DFT results

DFT (PBEsol) gives a neutral Zn interstitial in MgHgZnS3 (P3m1) (48-atom cell) a theoretical widest DOS gap near the Fermi level E_F of 0.718 eV and a theoretical energy separation between the highest filled and lowest empty states of 0.718 eV.
HSE06 hybrid DFT gives tetragonal Cd7Se5Te2 (I-4m2, tetragonal) a theoretical widest DOS gap near the Fermi level E_F of 1.261 eV and a theoretical energy separation between the highest filled and lowest empty states of 1.261 eV.
HSE06 hybrid DFT predicts that a two-dimensional crystal of InSiTe3 has a theoretical widest DOS gap near the Fermi level E_F of 1.522 eV and a theoretical energy separation between the highest filled and lowest empty states of 1.522 eV.
TPSS gives cotunnite-type SnCl2 (Pnma) a theoretical widest DOS gap near the Fermi level E_F of 3.198 eV and a theoretical energy separation between the highest filled and lowest empty states of 3.198 eV. In the lab, it shows a band gap of 3.9 eV (300 K, diffuse reflectance).
HSE06 hybrid DFT predicts that triclinic K2SnSeTe (P-1, triclinic) has a theoretical widest DOS gap near the Fermi level E_F of 1.276 eV and a theoretical energy separation between the highest filled and lowest empty states of 1.276 eV.
HSE06 hybrid DFT predicts that a Zr_Cu center in stannite CZTSe (1/10 substitution) has a theoretical widest DOS gap near the Fermi level E_F of 0.425 eV and a theoretical energy separation between the highest filled and lowest empty states of 0.000 eV. In the lab, undoped Cu2ZnSnSe4 (I-4) shows a band gap of 1.0 eV (direct).
r²SCAN+rVV10 predicts that rhombohedral Ga4Al4P7As (R3m, rhombohedral) has a theoretical widest DOS gap near the Fermi level E_F of 1.372 eV and a theoretical energy separation between the highest filled and lowest empty states of 1.372 eV.
B3LYP gives a neutral O vacancy (3-fold site) in LaBi2AlO6 (R3) (30-atom cell) (remark: doubtful) a theoretical widest DOS gap near the Fermi level E_F of 1.599 eV.
HSE06 hybrid DFT gives a neutral V_As center (site 3 of 7) in orthorhombic In3GaAl3As7 (Imm2, orthorhombic) (simulation box of 28 atoms) a theoretical widest DOS gap near the Fermi level E_F of 0.378 eV and a theoretical energy separation between the highest filled and lowest empty states of 0.000 eV.
mTASK gives a neutral Pb_Cd center (site 1 of 4) in triclinic PbCd2Te3 (P1, triclinic) (simulation box of 36 atoms) a theoretical widest DOS gap near the Fermi level E_F of 1.622 eV and a theoretical energy separation between the highest filled and lowest empty states of 1.622 eV.
DFT (PBEsol) predicts that an Ag_Cd center (site 4 of 4) in monoclinic Cd4ZnS5 (Cm, monoclinic) (1/12 substitution) has a theoretical widest DOS gap near the Fermi level E_F of 0.840 eV and a theoretical energy separation between the highest filled and lowest empty states of 0.000 eV.
r2SCAN meta-GGA gives a Mn_Si center in orthorhombic beryllium silicon nitride (Pna21, orthorhombic) (1/8 substitution) (remark: doubtful: the cell isn't fully relaxed) a theoretical widest DOS gap near the Fermi level E_F of 1.773 eV and a theoretical energy separation between the highest filled and lowest empty states of 0.760 eV.
DFT (PBEsol) predicts that a Zr_V center in orthorhombic MgCuVO4 (Cmcm, orthorhombic) (1/4 substitution) has a theoretical widest DOS gap near the Fermi level E_F of 1.319 eV and a theoretical energy separation between the highest filled and lowest empty states of 0.000 eV.
HSE06 hybrid DFT predicts that an In_Sn center (next to 3 Se and 3 Te) in trigonal Pb4Sn2SeTe5 (P3m1, trigonal) (1/6 substitution) has a theoretical widest DOS gap near the Fermi level E_F of 0.308 eV and a highest spin moment of any atom of 0.195 μB.
DD-RSH-CAM gives rhombohedral La2BiFeO6 (R3, rhombohedral) a theoretical widest DOS gap near the Fermi level E_F of 4.507 eV, a theoretical energy separation between the highest filled and lowest empty states of 4.507 eV and a highest spin moment of any atom of 4.401 μB.
optB88-vdW predicts that monoclinic Ga3Al3As2Sb4 (Pm, monoclinic) has a theoretical widest DOS gap near the Fermi level E_F of 0.224 eV and a theoretical energy separation between the highest filled and lowest empty states of 0.224 eV.
HSE06 hybrid DFT predicts that a Li_Mg center in orthorhombic Mg2RuH4 (Cmcm, orthorhombic) (1/16 substitution) (remark: doubtful: the cell isn't fully relaxed) has a theoretical widest DOS gap near the Fermi level E_F of 1.329 eV and a theoretical energy separation between the highest filled and lowest empty states of 0.000 eV.
rVV10 predicts that orthorhombic RuPb3O6 (Cmc21, orthorhombic) has a theoretical widest DOS gap near the Fermi level E_F of 0.228 eV and a theoretical energy separation between the highest filled and lowest empty states of 0.228 eV.
HISS+SOC predicts that a sheet of Zr2Se3Te has a theoretical widest DOS gap near the Fermi level E_F of 0.928 eV and a theoretical energy separation between the highest filled and lowest empty states of 0.928 eV.
HSE06 hybrid DFT predicts that Fe substituting for Si (site 1 of 3) in orthorhombic BaSi2 (Pnma) (1 in 32) has a theoretical widest DOS gap near the Fermi level E_F of 0.650 eV, a theoretical energy separation between the highest filled and lowest empty states of 0.650 eV, a total spin moment per cell of 4 μB and a highest spin moment of any atom of 3.320 μB. In the lab, undoped BaSi2 (orthorhombic, BaSi2 type, Pnma) shows a band gap of 1.3 eV (300 K, indirect; one of two listed values).
HSE06 hybrid DFT predicts that a Te_Se center in orthorhombic Pb4S3Se (Pmmm, orthorhombic) (1/4 substitution) has a theoretical widest DOS gap near the Fermi level E_F of 0.831 eV and a theoretical energy separation between the highest filled and lowest empty states of 0.831 eV.
DFT-LDA predicts that a Nb_Si center (site 2 of 4) in triclinic silicon dioxide (P1, triclinic) (5% Nb substitution) has a theoretical widest DOS gap near the Fermi level E_F of 4.041 eV and a theoretical energy separation between the highest filled and lowest empty states of 0.665 eV. Experiment gives undoped SiO2 (hexagonal, P3121) a band gap of 8.9 eV (direct).
HSE06+D3(BJ) predicts that a neutral Se_S center (site 3 of 7) in monoclinic Hf3TiS7Se (Cm, monoclinic) (simulation box of 36 atoms) has a theoretical widest DOS gap near the Fermi level E_F of 1.197 eV and a theoretical energy separation between the highest filled and lowest empty states of 1.197 eV.
DFT-LDA predicts that a neutral S_Se center (site 3 of 3) in monoclinic Hf2Zr2S5Se3 (Pm, monoclinic) (simulation box of 24 atoms) has a theoretical widest DOS gap near the Fermi level E_F of 0.429 eV and a theoretical energy separation between the highest filled and lowest empty states of 0.429 eV.
HSE06 hybrid DFT gives trigonal magnesium orthosilicate (P-3m1, trigonal) a theoretical widest DOS gap near the Fermi level E_F of 6.668 eV and a theoretical energy separation between the highest filled and lowest empty states of 6.668 eV. Experimentally, Mg2SiO4 (forsterite, Pnma) has a band gap of 8.7 eV (300 K, normal-incidence specular reflectance).
HSE06 hybrid DFT gives a neutral V_Mn center in a sheet of MnTeMoO6 (simulation box of 36 atoms) a theoretical widest DOS gap near the Fermi level E_F of 2.127 eV, a theoretical energy separation between the highest filled and lowest empty states of 2.127 eV, a total spin moment per cell of 13 μB and a highest spin moment of any atom of 4.344 μB.
r2SCAN meta-GGA gives a neutral V_Sc center in rhombohedral ScInGa2N4 (R-3m, rhombohedral) (simulation box of 32 atoms) a theoretical widest DOS gap near the Fermi level E_F of 1.517 eV and a theoretical energy separation between the highest filled and lowest empty states of 0.000 eV.
HSE06 hybrid DFT predicts that vanadium replacing Ti in cubic Ba2ZrTiO6 (Fm-3m, cubic) (1/4 substitution) (remark: doubtful) has a theoretical widest DOS gap near the Fermi level E_F of 2.390 eV. In experiments on undoped Ba2ZrTiO6 (alloy, Pm-3m), the band gap is 3.3 eV (diffuse reflectance).
HSE06 hybrid DFT gives C substituting for O (site 3 of 4) in CaAl2O4 (P21/m) (12.5% C) a theoretical widest DOS gap near the Fermi level E_F of 1.779 eV, a theoretical energy separation between the highest filled and lowest empty states of 1.779 eV and a total spin moment per cell of 2 μB.
HISS gives a Ta_Zr center (next to 3 S and 3 Se) in a sheet of Zr2TiS3Se3 (1/6 substitution) (remark: doubtful: the run may have ended in a false, metastable or unconverged electronic or spin state) a theoretical widest DOS gap near the Fermi level E_F of 1.085 eV, a theoretical energy separation between the highest filled and lowest empty states of 1.085 eV and a highest spin moment of any atom of 0.790 μB.
HSE06 hybrid DFT predicts that a Sn_In center in monoclinic ScInN2 (C2/c, monoclinic) (1/8 substitution) has a theoretical widest DOS gap near the Fermi level E_F of 2.190 eV and a theoretical energy separation between the highest filled and lowest empty states of 0.000 eV.
HSE06 hybrid DFT predicts that a Sn_Al center (site 2 of 2) in monoclinic In4GaAl3P8 (Cm, monoclinic) (1/6 substitution) has a theoretical widest DOS gap near the Fermi level E_F of 1.748 eV and a theoretical energy separation between the highest filled and lowest empty states of 0.000 eV.